Rb2BiOF5 (space group I4mm, no. 107) | r2SCAN meta-GGA | static dielectric constant 6.0
La4Au2O (space group I4/mmm) | HSE12s | calculated band gap 0.00 eV
3R-WS2 (space group R3m) | PET-OMAD-S+D3(BJ) (machine-learned potential) | lowest optical phonon at the zone centre (negative if imaginary) 290.6 cm⁻¹
TaSi3CGe3 (space group Pmm2, no. 25) | GFN1-xTB (tight binding) | density of states within about 0.2 eV of the Fermi level 0.740 states/eV per atom
Fr2K2Br3Cl (space group Pm, no. 6) | DFT (PBEsol) | mean electron effective mass 0.35 electron masses
MnFeSe2 (space group P-4m2) | rVV10+SOC | largest orbital moment on one atom, in size 0.053 μB
FePtNi10 (space group C2/m), -1.6% uniaxial strain along [010] | r2SCAN+rVV10 | net magnetic moment 0.91 μB per atom
TiRhCuGa (space group F-43m) | RPA@r2SCAN | formation energy -0.54 eV per atom
CdPbAs2 (space group P-4m2) | DFT (PBEsol) | volume 29.5 Å³ per atom
Ba4Mg2BiAsSb2 (space group Pm, no. 6) | HSE12s+SOC (remark: without LO-TO splitting) | highest zone-center phonon frequency 265 cm⁻¹
L11 PtCu (space group R-3m) | HSE06 hybrid DFT (remark: without LO-TO splitting) | highest zone-center phonon frequency 225 cm⁻¹
MgZrIrNi (space group F-43m, no. 216) | r2SCAN+SOC | density of states within about 0.2 eV of the Fermi level 0.607 states/eV per atom
AlBPSb (space group P3m1, no. 156) | SevenNet-l3i5 (machine-learned potential) | formation energy -0.06 eV per atom
Hf4Mo (space group R-3m, no. 166) | MACE-MPA-0 (machine-learned potential) | shear modulus (Hill average) 48.91 GPa | Young's modulus (Hill average) 130.5 GPa | elastic constant C11 208.8 GPa | elastic constant C12 99.62 GPa | elastic constant C13 91.09 GPa | elastic constant C33 200.3 GPa
wolframite-type NiMoO4 | r2SCAN meta-GGA (remark: not the ground state) | lowest optical phonon at the zone centre (negative if imaginary) 107.5 cm⁻¹
PbCdSSe (space group R3m, no. 160) | PET-MAD-S 1.6 (machine-learned potential) | lowest optical phonon at the zone centre (negative if imaginary) 57.28 cm⁻¹ | mean lattice thermal conductivity at 300 K 1.017 W/(m K) | lattice thermal conductivity across the c axis at 300 K 1.000 W/(m K) | lattice thermal conductivity along the c axis at 300 K 1.050 W/(m K) | mean lattice thermal conductivity at 300 K with a single isotope of each element 1.018 W/(m K)
TaVAl2 (space group P4/mmm, no. 123) | MACE-MPA-0 (machine-learned potential) | volume 15.7 Å³ per atom
Na2MgZrS4 (space group P2/m) | SevenNet-l3i5 (machine-learned potential) (remark: without LO-TO splitting) | highest zone-center phonon frequency 312 cm⁻¹
chalcopyrite CuGaSe2 (space group I-42d, no. 122) | DFT-LDA | volume 20.8 Å³ per atom [observed: volume = 21.76 Å³/atom (293 K, diffraction)]
MoGeO2 (space group C2/m, no. 12), under biaxial strain of -3% in the (010) plane, other dimensions fixed | HSE06 hybrid DFT | calculated band gap 0.00 eV
Mg3V2O8 (space group Cmce, no. 64), (001) biaxial strain, ε = +0.5% | DFT (PBEsol) | energy relative to the unstrained cell 0.363 meV/atom | mean in-plane stress, positive in tension 1.054 GPa
Cu2HgBr2ClI (space group P1) | DFT-LDA (remark: doubtful: it includes the strain energy of another functional's geometry) | formation energy -0.54 eV per atom
Cd4SSe2Te (space group R3m), -1% biaxial strain in the (10-10) plane | DFT (PBEsol) | volume 28.4 Å³ per atom
Zr6ScGa2N3 (space group C2/m, no. 12) | HSE06 hybrid DFT (remark: without LO-TO splitting) | highest zone-center phonon frequency 535 cm⁻¹